CdI2-type magnesium iodide, ultrathin sheet, 1 layer
functional: PBE+D3(BJ)
electron affinity: 2.69 eV

monoclinic As2 Ga1 In3 Sb2(010) slab (Cm), 11.0 Å film
functional: DFT-HSE06
electron affinity: 3.98 eV

tetragonal LaVO4 (I41/amd), (110) surface, 10.5 Å film
functional: DFT-HSE06
electron affinity: 3.81 eV

monoclinic HZO (HfZrO4) (P2_1/m), (010) surface, 3.6 Å film
functional: LAK
electron affinity: 2.34 eV

Zr2SnSiO8 (I-4m2), (100) surface, 3.4 Å film
functional: DFT-PBE
electron affinity: 4.29 eV

Ga2 In4 S1 Se5, ultrathin sheet
functional: HSE06@PBE
remark: doubtful
electron affinity: 3.83 eV

wurtzite indium nitride(10-10) slab, 6.1 Å film
functional: vdW-DF-C09
electron affinity: 4.46 eV
experimental value: InN (P63mc): electron affinity 5.8 eV

zinc-blende aluminum antimonide(110) slab, 8.8 Å film
functional: DFT-HSE06
electron affinity: 3.93 eV
experimental value: electron affinity 3.6 eV (single crystal, (110) face, 300 K)

rhombohedral Sb (R-3m), (11-20) surface, 6.6 Å film
functional: DFT-PBE
electron affinity: 4.39 eV

AgNO2 (Imm2), sheet, 5 layers
functional: HSE06@PBE
electron affinity: 5.13 eV

hexagonal indium monotelluride (InTe) (P-6m2), ultrathin sheet, 3 layers
functional: r2SCAN+D3(BJ)
electron affinity: 3.89 eV

zinc-blende ZnS (F-43m), (110) surface, 7.7 Å film
functional: HSE06@PBE
electron affinity: 3.40 eV
experimental value: electron affinity 3.8 eV ((110) face, photoemission ionisation energy minus band gap)

alpha-quartz SiO2 (P3121), (0001) surface, 5.5 Å film
functional: DFT-PBEsol
electron affinity: 4.78 eV
experimental value: SiO2 (amorphous): electron affinity 0.9 eV (298 K)

SnGeSi (Cm), (010) surface, 8.3 Å film, hydrogen-capped
functional: DFT-PBEsol
electron affinity: 3.44 eV

silicon disulfide (SiS2), (110)-oriented film, about 14 Å thick
functional: DFT-PBE
electron affinity: 4.29 eV

orthorhombic sodium nitrite (NaNO2) (Imm2), (010) surface, 5.4 Å film
functional: BLYP
electron affinity: 3.44 eV

Sr2ZrTiO6 (I4/m), (100) surface, 11.4 Å film
functional: DFT-PBE
electron affinity: 3.06 eV

monoclinic Bi1 Sb3 Se2 Te4 (Pm), ultrathin sheet, 2 layers
functional: HSE06@PBE
electron affinity: 4.24 eV

tetragonal Bi1 Br1 O4 Sc2(101) slab (P4/mmm), 7.2 Å film
functional: DFT-PBEsol
electron affinity: 2.60 eV

zinc-blende cadmium telluride(110) slab, 20.6 Å film
functional: DFT-PBEsol
electron affinity: 4.20 eV
experimental value: CdTe (F-43m): electron affinity 4.28 eV

tetragonal Pb1 Se1 Sn1 Te1(100) slab (P4/nmm), 6.6 Å film
functional: LAK
electron affinity: 3.91 eV

chalcopyrite copper indium diselenide(110) slab (I-42d), 8.3 Å film
functional: DFT (LDA)
electron affinity: 4.76 eV
experimental value: CuInSe2 (chalcopyrite, I-42d): electron affinity 4.58 eV (300 K)

trigonal Mg2SnS3 (magnesium tin sulfide) (P-3m1), (10-10) surface, 9.8 Å film
functional: DFT-r2SCAN
electron affinity: 3.00 eV

hexagonal NaSrAs (sodium strontium arsenide) (P-62m), (10-10) surface, 13.5 Å film
functional: PW91
electron affinity: 2.30 eV